Computed values

At the DFT (LDA) level, trigonal ordered Hf0.5Ti0.5Cl3 [P-31m] shows a density of states within about 0.4 eV of the Fermi level of 0.524 states/eV per atom.
At the hybrid DFT (HSE06) level, rutile-type zirconia [P4_2/mnm] shows a calculated band gap of 5.2 eV. In the lab, ZrO2 (P21/c) shows a band gap of 5.5 eV.
According to LAK, tetragonal WIr2Ga [P4/mmm] (remark: doubtful: it includes the strain energy of another functional's geometry) has a formation energy of -0.4 eV per atom.
At the DFT (LDA) level, CrHfCN [Pmma] (2 + 2 superlattice) shows a density of states within about 0.4 eV of the Fermi level of 0.561 states/eV per atom, a spin polarisation near the Fermi level of 27.32 % and a largest spin moment on one atom of 2.051 μB.